First-principles data

When rhombohedral bismuth telluride is calculated with r2SCAN+rVV10, the ΔEf is -0.27 eV atom⁻¹. When it is measured, the formation enthalpy is -79.21 kJ/mol, or -0.1642 eV/atom (powder, 298 K, EMF of concentration cells).
We ran rev-vdW-DF2 on trigonal MoS2Te2Zr (P-3m1, no. 164) and found that its ΔEf is -0.94 eV atom⁻¹.
We ran r2SCAN meta-GGA on tetragonal AgCa2Cu2LaO6 (P4/mmm, no. 123) and found that its ΔEf is -1.99 eV atom⁻¹.
We ran r2SCAN meta-GGA on IrSiSe (P21/c) and found that its ΔEf is -0.65 eV atom⁻¹.
We ran r2SCAN+rVV10 on K2CaHgBiAs (Pmc21) and found that its ΔEf is -0.66 eV atom⁻¹.
We ran HSE06 hybrid DFT on tetragonal GaI4Na (I-4, no. 82) and found that its ΔEf is -0.89 eV atom⁻¹.
When Li2BaTe2 (Pnma) is calculated with r2SCAN meta-GGA, the ΔEf is -1.54 eV atom⁻¹.
When tetragonal Ag4Zn (I4/m, no. 87) is calculated with r2SCAN meta-GGA, the ΔEf is -0.01 eV atom⁻¹.